First-principles data

LDA run on Sr3Ta2TiO9 (P-3m1), -1.6% uniaxial strain along [11-20] finished: density of states within about 0.4 eV of the Fermi level = 0.204 states/eV per atom, energy relative to the unstrained cell = 2.506 meV/atom, uniaxial stress, positive in tension = -4.105 GPa
HSE06 run on Al6In2Sb5As3 (P3m1), biaxially strained by -1.5% in the (0001) plane (remark: doubtful: the run may have ended in a false, metastable or unconverged electronic or spin state) finished: onset of strong absorption (10 per μm) = 2.721 eV, reflectance at 589 nm = 31.98 %, refractive index at 589 nm = 3.594, extinction coefficient at 589 nm = 0.173, refractive index at 193 nm = 1.132, extinction coefficient at 193 nm = 2.489
MACE-MPA-0 (machine-learned potential) run on GaNbO4 (P-1) finished: volume = 13.0 Å³/atom; vs experiment: GaNbO4 (C2): volume 12.59 Å³/atom (diffraction)
GGA-PBEsol run on Ga4TeSeS2, sheet, +0.75% uniaxial strain along a shortest lattice vector finished: calculated band gap = 1.53 eV
HSE06 run on Pd6BBi2 (Fm-3m) finished: energy of formation = -0.41 eV/atom
MACE-MPA-0+D3(BJ) (machine-learned potential) run on CH3Cl (P2_1/c), under 4 GPa finished: lowest optical phonon at the zone centre (negative if imaginary) = 57.34 cm⁻¹
optB86b-vdW run on Fe6BN2 (P-31m), under 15 GPa finished: net moment = 0.89 μB/atom
TASK run on ZrAl4GeS10 (Amm2), (100) in-plane biaxial strain of +1%, no out-of-plane cell relaxation finished: calculated band gap = 1.22 eV
HSE06 run on Al4Se4TeS (Pmm2), +1.5% biaxial strain in the (100) plane finished: calculated smallest direct gap = 3.368 eV
PET-OMat-S+D3(BJ) (machine-learned potential) run on CHBr3 (P63), at 3 GPa finished: volume = 19.9 Å³/atom
GGA-PBEsol run on PtNi3Co2Ge6 (Pm) finished: density of states within about 0.4 eV of the Fermi level = 0.351 states/eV per atom
GGA-PBEsol run on VPbNO2 (P4/mmm) finished: density of states within about 0.2 eV of the Fermi level = 0.306 states/eV per atom
r²SCAN run on CsCr5Se8 (C2/m), at 0.5 GPa finished: volume = 22.2 Å³/atom
WC run on Ba3La3InO9 (R3) (remark: doubtful) finished: hole mass (harmonic mean over directions) = 2.237 m_e
r²SCAN run on BaCdAsF (P4/nmm), -0.75% uniaxial strain along [001] finished: hole mass (harmonic mean over directions) = 0.425 m_e
HSE06 run on zirconium dodecaboride (Fm-3m), (001) in-plane biaxial strain of +2%, no out-of-plane cell relaxation finished: density of states within about 0.4 eV of the Fermi level = 0.089 states/eV per atom, energy relative to the unstrained cell = 11.38 meV/atom, mean in-plane stress, positive in tension = 11.40 GPa
r²SCAN run on ordered Sc0.25Al0.75N (P-43m) finished: bulk modulus = 191 GPa
GGA-PBEsol run on HfYGe (P4/nmm), with the lattice vectors of YTiGe finished: elastic constant C33 = 253.8 GPa, elastic constant C44 = 49.69 GPa, Poisson's ratio (Hill average) = 0.316, longitudinal speed of sound in a polycrystal = 4.620 km/s, transverse speed of sound in a polycrystal = 2.398 km/s, elastic Debye temperature = 292.7 K
r²SCAN run on MoAl (C2/m) finished: mean distance from the Al site to its 14 nearest neighbours = 2.887 Å
GGA-PBEsol run on YNaO2 (P63/mmc), on the lattice of YAgO2 finished: lowest optical phonon at the zone centre (negative if imaginary) = -131.0 cm⁻¹, mean electronic relative permittivity = 3.693, long-wavelength refractive index (mean over directions) = 1.922, birefringence (extraordinary less ordinary index) = -0.226
r²SCAN run on CdKGeO3F (P-6m2), with the lattice vectors of KSrGeO3F finished: mean distance to the nearest neighbour = 2.032 Å, mean distance from the Cd site to its 2 nearest neighbours = 2.304 Å
r2SCAN+D3(BJ) run on C14H22CuN4 (P-1), under 0.5 GPa finished: change in volume = -3.718 %
HSE06 run on AlTaTi2 (P4/mmm) finished: density of states within about 0.2 eV of the Fermi level = 0.626 states/eV per atom, mean Fermi velocity = 4.996 10⁵ m/s
LDA run on V3NbRu2 (P4/mmm) finished: volume = 13.5 Å³/atom